Simulation summary

* PtAs2 (Pa-3): LAK cell length a 6.091 Å [observed: a = 5.968 Å (pyrite, 298 K, X-ray diffraction)]
* LiAl(PO4)(OH) (P-1): RPBE low-frequency dielectric constant 7.9
* hexagonal VB2: PET-OMat (a learned potential that was trained on PBE), at its own relaxed structure and not DFT's formation energy from the elements -0.73 eV/atom [observed: formation enthalpy -212 kJ/mol (at 298 K, by solute-solvent drop calorimetry)]
* B1 LiCl: r²SCAN+D3 cell volume per atom 16.2 Å³/atom [observed: volume 17.00 Å³/atom (diffraction)]